First-principles data

Formula & Space group & Case & Method & Mean atomic volume [Å³ per atom] & experiment \\
\hline
Cd2 Pt1 Sn1 & Cmc2$_1$ & - & GGA-PBEsol & 20.4 & - \\
Al5 In1 Pd3 Ru3 & Cmm2 & - & r²SCAN & 14.3 & - \\
Fe3Co4Ga & P4/mmm & - & PET-OMat-S (machine-learned potential) & 11.7 & - \\
Ba1 O4 Pt1 Rb2 & I-4m2 & - & OFR2 & 18.2 & - \\
Cs3 O4 Rh1 & I4/mmm & - & GGA-PBEsol & 21.6 & - \\
Si1 Sn1 & P6$_3$mc & - & r²SCAN & 27.2 & - \\
cubic perovskite CsTaO$_3$ & - & - & GGA-PBEsol & 13.8 & - \\
C24H12 & P21/c & at 2 GPa & HSE06+D3 & 8.7 & C24H12 (P21/c) at ambient pressure: volume 9.92 Å³/atom (diffraction) \\
RhLi7 & Fm-3m & - & GGA-PBEsol & 15.2 & - \\
Cd4 S1 Sb2 & I4/mmm & - & r²SCAN & 27.8 & - \\
Mg6 S1 Se1 Te4 & P3m1 & - & GGA-PBEsol & 30.1 & - \\
GeSn8C & R3m & at 0.5 GPa & GGA-PBEsol & 29.4 & - \\
SrCoAlO6 & P-31c & - & GGA-PBEsol & 12.4 & - \\
Sc3 Si1 & Pm-3m & - & r²SCAN & 19.9 & - \\
Cd2 Ge1 La2 & Cmcm & uniaxial strain ∥ [100]: -0.75% & MACE-MPA-0 (machine-learned potential) & 28.4 & - \\
C2 N3 Nb2 Si3 & R3m & pressure: 16 GPa & GGA-PBEsol & 8.6 & - \\
BaPtCdGa2 & I-4m2 & -2.25% uniaxial strain along [110] & MACE-MPA-0 (machine-learned potential) & 23.3 & - \\
Ge4 Pb7 Sn1 & P3m1 & - & PET-MAD-S 1.6 (machine-learned potential) & 29.2 & - \\
Co4 Cu1 Pd3 & Immm & - & EAM (force field) & 12.8 & - \\
Co2 Mo1 Rh3 & P-6m2 & - & r²SCAN & 13.3 & - \\
Ga4 In1 P1 Sb4 & I-4 & - & r²SCAN & 28.0 & - \\
C5 Mo1 Si4 & R3m & (0001)-plane biaxial strain: +0.5% & r²SCAN & 10.9 & - \\
Ni1 Rh4 Ti3 & P4/mmm & - & PET-OMat-S (machine-learned potential) & 14.3 & - \\
N1 Pt1 Ti2 V1 & P4/mmm & (110)-plane biaxial strain: -0.5% & GGA-PBEsol & 12.8 & - \\
Ag5 Cu1 & Cmmm & (001)-plane biaxial strain: +3% & SevenNet-l3i5 (machine-learned potential) & 17.3 & - \\
Cd1 Ge1 N1 Sr2 & P2$_1$/m & (001)-plane biaxial strain: -1% & GGA-PBEsol & 23.9 & - \\
N2 W1 Zn1 & P6$_3$mc & pressure: 10 GPa & GGA-PBEsol & 10.1 & - \\
ZnInAlSeTe3 & P1 & - & MACE-MPA-0 (machine-learned potential) & 31.7 & - \\
Al4 As1 In1 Sb4 & Imm2 & - & PET-OMAD-S (machine-learned potential) & 28.8 & - \\
F3 Ni1 O1 & C2/m & uniaxial strain ∥ [010]: -2.4% & r²SCAN+rVV10 & 12.0 & - \\
Br1 Sb1 Se1 & P6$_3$mc & - & HSE06+D3 & 30.3 & - \\
Nb1 Pt1 Ta1 & P4/nmm & - & MS-B86bl & 16.9 & - \\